At the r²SCAN level, Na2ReO4Cl (space group P-4) shows a volume of 22 Å³/atom.

At the r²SCAN+rVV10 level, orthorhombic RbGe2Br3Cl2 (space group Ama2) shows a volume of 31 Å³/atom.

At the r²SCAN level, rhombohedral Li14N5 (space group R-3m) shows a volume of 9 Å³/atom.

According to r²SCANh, ilmenite-type TiSnO3 (space group R-3) has a volume of 16 Å³/atom.

According to GGA-PBE, rhombohedral Cs2BaEuI6 (space group R3) has a volume of 59 Å³/atom.

According to r²SCAN, rhombohedral GdZnPO (space group R-3m) has a volume of 17 Å³/atom.

According to GGA-PBE, tetragonal Zr2Ni2InSb (space group P-4m2) has a volume of 19 Å³/atom.

According to r²SCAN, cubic Co21B6Sb2 (space group Fm-3m) has a volume of 10 Å³/atom. In the lab, it shows a volume of 10.25 Å³/atom (diffraction).

According to r²SCAN, LuTiTaB6 (space group P-6m2) has a volume of 9 Å³/atom.

According to r²SCAN, orthorhombic LuCuS2 (space group Pnma) has a volume of 20 Å³/atom. In the lab, LuCuS2 (Pnma) shows a volume of 20.06 Å³/atom (diffraction).

At the r²SCAN level, orthorhombic AgMgAlF6 (space group Pmma) shows a volume of 12 Å³/atom.

According to r²SCAN+U+rVV10, trigonal RbVWBr6 (space group P3m1) has a volume of 33 Å³/atom.

According to r²SCAN, monoclinic Sc2TcO5 (space group C2/m) has a volume of 11 Å³/atom.

At the r²SCAN+rVV10 level, monoclinic Ca2BeWN4 (space group C2) shows a volume of 13 Å³/atom.

According to r²SCAN, tetragonal MnAuSb (space group I-4m2) has a volume of 22 Å³/atom. When MnAuSb (F-43m) is measured, the volume is 21.58 Å³/atom (diffraction).

According to r²SCAN+rVV10, orthorhombic TlSn2SbO8 (space group Imm2) has a volume of 12 Å³/atom.